First-principles data

## Cu₁₃Al₃ intermetallic in Amm2, no. 38
DFT (r2SCAN) results
ρ × λ (worst axis): 9.64 ×10⁻¹⁶ Ω m²

## AgCN4H4 in P-1
r²SCAN+rVV10 results
cell volume per atom: 9 Å³/atom
experiment: volume 10.33 Å³/atom (298 K, diffraction)

## C₂₀H₁₄Br₂ in P2₁/c, no. 14
hybrid DFT (HSE06) results
theoretical band gap Eg: 3.1 eV

## ordered Hf₀.₅Ti₀.₅Pd₂Zn in P4/mmm, no. 123
DFT (r2SCAN) results
ε1 at 633 nm: -1.9
imaginary part of the dielectric function at 633 nm: 13

## Cs₂KNp₂S₇ (cesium potassium neptunium sulfide) in I4/mmm, no. 139
r²SCAN+rVV10 results
number of 5p electrons per cesium atom in filled states: 6.0
barycentre of the filled part of the Cs 5p band referenced to the Fermi energy: -7.79 eV
number of 3p electrons per potassium atom in filled states: 6.0
barycentre of the filled part of the K 3p band referenced to the Fermi energy: -13.42 eV
number of 6d electrons per neptunium atom in filled states: 2.8
number of 5f electrons per neptunium atom in filled states: 3.9

## BeZnSi2P4 in I-4
DFT (r2SCAN) results
Zn quadrupolar coupling magnitude: 0.365 MHz
highest nuclear quadrupole resonance frequency of zinc: 0.109 MHz
EFG tensor eigenvalue Vzz for P: -5.88 ×10²¹ V/m²
ηQ(P): 0.89

## NiIrCu₂ intermetallic in C2/m, no. 12
DFT (r2SCAN) results
remark: metallic, and in good metals electrons carry most of the heat
ratio of bulk to shear moduli (K/G): 2.71
longitudinal wave velocity: 5.09 km/s
transverse acoustic velocity: 2.53 km/s
mean sound velocity vm: 2.84 km/s
Debye temperature θD: 369 K
κL,min: 1.1 W/(m K)

## MgPaF₆ (magnesium protactinium fluoride) in I4/m, no. 87
DFT (r2SCAN) results
electron effective mass for density of states calculations: 18 m_0
effective density of states at the conduction band edge at 300 K: 1.9e+21 cm^-3
ΔE to next CB (same spin): 0.00 eV
ΔE from CBM to opposite-spin CBM: 0.10 eV
DOS effective mass m*_DOS (holes): 34 m_0
effective DOS Nv (T = 300 K): 5e+21 cm^-3